| crystal | space group | case | functional | remark | result | experiment |
|---|---|---|---|---|---|---|
| HfMnRuRh | F-43m | - | HSE06 | - | D(E) averaged from about 0.2 eV below to about 0.2 eV above E_F 0.474 states/eV per atom; spin polarisation near the Fermi level 39.84 %; largest atomic spin magnetic moment 4.274 μB | - |
| MoSnS2Te2 | C2 | - | HSE06 | doubtful | electron effective mass m* 0.48 m₀ | - |
| hexagonal NbB2 | - | under +2.4% shear between [11-20] and [0001] | r²SCAN | - | mean nearest-neighbour (NN) spacing 2.000 Å; d_min(Nb–first shell) 2.418 Å; distance from niobium to the furthest atom in its first coordination sphere 2.468 Å | - |
| Ti6P | P-31m | - | HSE06 | - | lowest optical phonon frequency at Γ (imaginary shown as negative) 80.89 cm⁻¹ | - |
| AgGaSTe | I2_12_12_1 | - | HSE06 | - | E_f -0.49 eV per atom | - |
| NbSi | Pm-3m | - | HSE06 | - | calculated band gap 0.00 eV | - |
| BeZnSi2P4 | I-4 | - | mBJ | - | calculated band gap 2.02 eV | - |
| Cu2ZnSnSe4 | I-42m | -1% biaxial strain in the (110) plane | GGA-PBEsol | without LO-TO splitting | highest optical phonon frequency at Γ 226 cm⁻¹ | unstrained Cu2ZnSnSe4 (I-4): highest zone-centre phonon 236 cm⁻¹ (powder, Raman) |
| Ru3NbN4 | Pm-3m | - | r²SCAN | doubtful | largest atomic spin magnetic moment 0.685 μB | - |
| TaMo3 | Fm-3m | - | GGA-PBEsol | - | volume per atom 15.8 Å³ per atom | - |
| Cu2GaBTe4 | I-4 | uniaxial strain ε = +0.5% along [100] | r²SCAN | - | volume per atom 24.5 Å³ per atom | - |
| ScPtSn | F-43m | - | GGA-PBEsol | - | D(E) averaged from about 0.2 eV below to about 0.2 eV above E_F 0.898 states/eV per atom; average band velocity magnitude at E_F 3.514 10⁵ m/s; polycrystalline shear modulus in the Voigt-Reuss-Hill approximation 42.28 GPa; Hill Young's modulus E_H 113.5 GPa; elastic stiffness coefficient c11 179.0 GPa; elastic stiffness coefficient c12 90.16 GPa | - |
| Sr2Ag2Al | Immm | - | MACE-MPA-0 (machine-learned potential) | - | E_f -0.29 eV per atom | - |
| Co5Ni | P4/mmm | - | AM05 | - | D(E) averaged from about 0.2 eV below to about 0.2 eV above E_F 1.085 states/eV per atom; spin polarisation near the Fermi level -72.46 %; largest atomic spin magnetic moment 1.615 μB | - |
| ZrTa3Si4Te4 | I4mm | - | LDA | - | E_f -0.53 eV per atom | - |
| NiAs-type IrSn | P63/mmc | - | SCAN | - | volume per atom 18.9 Å³ per atom | volume 19.05 Å³/atom (diffraction) |